Bi<sub>4</sub>Br<sub>5</sub>O<sub>8</sub>Y<sub>3</sub> (space group P4mm) was studied in r2SCAN+D4, where its density ρ equals 7.18 g/cc. silicon (Si) (space group P3<sub>1</sub>21) was studied in r2SCAN, where its density ρ equals 2.26 g/cc, its energy relative to the most stable decomposition products equals 103 meV/atom and its cohesive energy per atom equals 4.56 eV atom⁻¹. Experimentally, Si (Fd-3m) has a cohesive energy of 439 kJ/mol, or 4.55 eV per atom (standard atomisation enthalpy). Experimentally, Si (diamond, Fd-3m) has a density of 2.329 g/cm³ (300 K). Within r2SCAN+rVV10, KZnSeF (space group P4/nmm) is found to have a ΔE<sub>f</sub> of -1.62 eV atom⁻¹. Within r2SCAN+rVV10, Ag<sub>2</sub>S<sub>4</sub>SnTl<sub>2</sub> (space group Ibam) is found to have a theoretical bandgap of 1.55 eV. Within PBE, Sm2MnN3 (space group Immm) (remark: 4f moments left out) is found to have a site magnetic moment (max.) of 2.14 μB, a J<sub>s</sub> of 0.00 T, an abs((N_↑ − N_↓)/(N_↑ + N_↓)) at E<sub>F</sub> of 0.0 % and a ferromagnetic stabilization energy relative to the lowest competing magnetic order of -71 meV per magnetic atom. Within r2SCAN, F<sub>7</sub>Rh (space group Imm2) is found to have a site magnetic moment (max.) of 0.85 μB, a J<sub>s</sub> of 0.00 T and a ferromagnetic stabilization energy relative to the lowest competing magnetic order of -7 meV per magnetic atom. Within HSE06, ilmenite-type sodium niobate is found to have a magnetic moment of 0.00 μ_B/atom. AuCl<sub>6</sub>CuK<sub>2</sub> (space group I4/mmm) was studied in r2SCAN+rVV10, where its ΔE<sub>f</sub> equals -1.31 eV atom⁻¹. Within PBE, beta-sodium aluminate is found to have a mean atomic volume of 12.8 Å3/atom. silver oxide (Ag<sub>2</sub>O) (space group Pmmm) was studied in PBE, where its magnetic moment equals 0.00 μ_B/atom. Ag<sub>2</sub>MnSe<sub>4</sub> (space group I-42d) was studied in a learned potential, which relaxed it where DFT didn't, where its relaxed volume (MLIP only) equals 25.45 Å3/atom, its MLIP formation energy of the MLIP-relaxed structure equals -0.249 eV atom⁻¹ and its MLIP E<sub>hull</sub> (MLIP-relaxed structure) equals 93 meV/atom. AuFr<sub>3</sub>Sn<sub>4</sub> (space group P-4m2) was studied in r2SCAN, where its magnetic moment equals 0.00 μ_B/atom. HfW2O8 (space group P2) was studied in r2SCANh, where its theoretical minimum direct band gap equals 4.43 eV, its theoretical electronic band gap E<sub>g</sub> with SOC included equals 4.19 eV, its density ρ equals 7.98 g/cc and its energy relative to the most stable decomposition products equals 58 meV/atom. B<sub>3</sub>F<sub>15</sub>Ho<sub>2</sub> (space group R3c) was studied in HSE06 (remark: 4f moments left out), where its magnetic moment equals 0.00 μ_B/atom. P<sub>2</sub>SSe<sub>2</sub> (space group Cm) was studied in HSE06, where its theoretical minimum direct band gap equals 2.02 eV. rock-salt CaTe (space group Fm-3m) was studied in r2SCAN, where its magnetic moment equals 0.00 μ_B/atom. Within HSE06, AgCuIn<sub>2</sub>S<sub>4</sub> (space group I-4) is found to have a mean atomic volume of 23.1 Å3/atom. Within r2SCAN+rVV10, Bi<sub>2</sub>LiLuNa<sub>2</sub> (space group P-4m2) is found to have a magnetic moment of 0.00 μ_B/atom. lithium hexafluorophosphate (LiPF<sub>6</sub>) (space group R3) was studied in r2SCAN, where its magnetic moment equals 0.00 μ_B/atom. Within HSE06, cubic cesium tin chloride is found to have a theoretical bandgap of 1.30 eV. Experimentally, it has a band gap of 2.83 eV (cubic perovskite, powder, 300 K, UV-visible diffuse reflectance). MgMn2Ni3Si3 (space group Pnma) (double counting: fixed, kelvin: 600) was studied in PBEsol+DMFT at 600 K with a fixed double counting, paramagnetic, where its DMFT gap in the paramagnetic phase equals 0.0 eV, its largest long-lived local moment of the paramagnet along a single axis from dynamical mean-field theory equals 2.8 μB and its highest DMFT-calculated instantaneous local moment along the quantization axis equals 3.14 μB. Within HSE06, rhombohedral LaOF (space group R-3m) is found to have a theoretical minimum direct band gap of 5.86 eV. CsAuHg (space group Cmcm) was studied in r2SCAN+rVV10, where its magnetic moment equals 0.00 μ_B/atom. FeLaSb<sub>6</sub>Th<sub>2</sub> (space group C2) was studied in r2SCAN, where its ΔE<sub>f</sub> equals -0.82 eV atom⁻¹. Within r2SCAN, La<sub>3</sub>O<sub>4</sub> (space group P-3m1) is found to have a ΔE<sub>f</sub> of -3.48 eV atom⁻¹. I<sub>3</sub>Li<sub>6</sub>N (space group I4/m) was studied in HSE06, where its theoretical bandgap equals 3.59 eV. NBrCl4 (space group R3m) was studied in r2SCAN+D4, where its mean atomic volume equals 26.0 Å3/atom. Within r2SCAN+U, Eu2NBr (space group P63/mmc) is found to have an energy of the trivalent state relative to the divalent state of 0.85 eV per ion and a (V<sub>divalent</sub> − V<sub>trivalent</sub>)/V<sub>divalent</sub> of 10.0 %. BaMn<sub>2</sub>N<sub>2</sub> (space group I4/mmm) was studied in r2SCAN, where its site magnetic moment (max.) equals 3.28 μB, its J<sub>s</sub> equals 0.00 T and its ferromagnetic stabilization energy relative to the lowest competing magnetic order equals -670 meV per magnetic atom. Ni3PdO4 (space group R-3m) was studied in r2SCAN+U, where its mean atomic volume equals 9.7 Å3/atom. ClPaSe<sub>2</sub> (space group Cmcm) was studied in optB86b-vdW, where its magnetic moment equals 0.00 μ_B/atom. Within r2SCAN+U, CoVMoO7 (space group P-1) is found to have a theoretical minimum direct band gap of 2.58 eV.